Computed values

r2SCAN meta-GGA gives Na2Ti2As2O (I4/mmm, No. 139) a volume per atom of 18.0 Å³ per atom.
DFT (PBE) gives Li2MgGeO4 (Pmn21) a volume per atom of 11.2 Å³ per atom.
r2SCAN meta-GGA gives NaLi5B2N4 (P-1, No. 2) a volume per atom of 10.2 Å³ per atom.
r2SCAN meta-GGA gives Mg2TaN3 (P3_1, No. 144) a volume per atom of 10.4 Å³ per atom.
DFT (PBE) predicts that BaPb(BO3)2 (R-3, No. 148) has a volume per atom of 14.2 Å³ per atom.
r2SCAN+rVV10 predicts that NaCaNi4As4 (P4/mmm, No. 123) has a volume per atom of 16.0 Å³ per atom.
r2SCAN meta-GGA gives TiMoB2 (Amm2) a volume per atom of 10.2 Å³ per atom.
r2SCAN meta-GGA predicts that LiAuO (I4/mmm) has a volume per atom of 13.4 Å³ per atom.
r2SCAN meta-GGA gives Th3Ni3P4 (I-43d, No. 220) a volume per atom of 18.2 Å³ per atom.
r2SCAN+rVV10 gives Ba2P2PoS5 (P-1, No. 2) a volume per atom of 27.6 Å³ per atom.
Experimentally, AgBiSe2 (R-3m) has a volume of 24.77 Å³/atom (diffraction). HSEsol gives AgBiSe2 (P-3m1) a volume per atom of 24.3 Å³ per atom.
HSE06 hybrid DFT gives Be2HBO3F2 (P1, No. 1) a volume per atom of 10.3 Å³ per atom.
r2SCAN meta-GGA gives LaRhBi (Pnma, No. 62) a volume per atom of 24.7 Å³ per atom.
DFT (PBE) gives Ho2Cr2C3 (C2/m, No. 12) a volume per atom of 13.3 Å³ per atom.
r2SCAN+U+rVV10 gives Ca2MnSbO6 (P21/c) a volume per atom of 11.6 Å³ per atom.
r2SCAN+rVV10 gives Rb2KMgCl5 (P4/mmm, No. 123) a volume per atom of 29.4 Å³ per atom.
r2SCAN meta-GGA gives LaNiB4 (Cmmm, No. 65) a volume per atom of 10.9 Å³ per atom.
r2SCAN meta-GGA predicts that MgAg2Sn (Fm-3m) has a volume per atom of 19.5 Å³ per atom.
r2SCANh gives Rb2NbSCl5 (P4mm, No. 99) a volume per atom of 29.7 Å³ per atom.
r2SCAN meta-GGA gives Ti4Nb9 (I4/m, No. 87) a volume per atom of 17.7 Å³ per atom.
r2SCAN meta-GGA predicts that LiLaTi2O6 (R3, No. 146) has a volume per atom of 11.4 Å³ per atom.
r2SCAN meta-GGA predicts that CuHS (P2_1/m, No. 11) has a volume per atom of 16.9 Å³ per atom.
r2SCAN+U gives natrochalcite-type NaNi2H3S2O10 a volume per atom of 9.8 Å³ per atom.
DFT (PBE) predicts that NaSnSb (P6_3mc, No. 186) has a volume per atom of 32.7 Å³ per atom.